Computed values

According to HSE06, trigonal ZrTiGeS6 (No. 156) has a computed band gap of 0.93 eV.
According to HSE06, rhombohedral Ca2AgO6I (No. 146) (+1.5% uniaxial strain along [1-100]) has a computed band gap of 2.82 eV.
At the HSE06 level, trigonal ordered Ga0.5Al0.5Sb (No. 156) (+1% uniaxial strain along [0001]) shows a computed band gap of 0.80 eV.
At the r2SCAN level, monoclinic ordered CdAs0.5P1.5 (No. 5) shows a computed band gap of 0.91 eV.
According to r2SCAN, orthorhombic AlWO4 (No. 65) has a computed band gap of 0.00 eV.
At the r2SCAN level, orthorhombic VIr (No. 51) (on the lattice of CrIr) shows a computed band gap of 0.00 eV.
According to B1WC, orthorhombic ScGaAlN3 (No. 44) (-3% biaxial strain in the (001) plane) has a computed band gap of 2.55 eV.
At the r2SCAN+SOC level, tetragonal Ag2CuSiTe4 (No. 121) (+1% uniaxial strain along [001]) shows a computed band gap of 0.00 eV.
According to rev-vdW-DF2, monoclinic ordered Ba2Al0.5Ga0.5Te4 (No. 6) has a computed band gap of 0.00 eV.
According to BEEF-vdW, tetragonal Mg2AgAlSe4 (No. 121) (+2.4% biaxial strain in the (001) plane) has a computed band gap of 1.69 eV.
According to HSE06, tetragonal CaNi4AsP2 (No. 123) has a computed band gap of 0.00 eV.
According to HSE06+D3(BJ), orthorhombic Lu2S3 (No. 62) (on the lattice of Sb2S3) has a computed band gap of 2.18 eV. Experimentally, unstrained Lu2S3 (R-3c) has a band gap of 3.2 eV.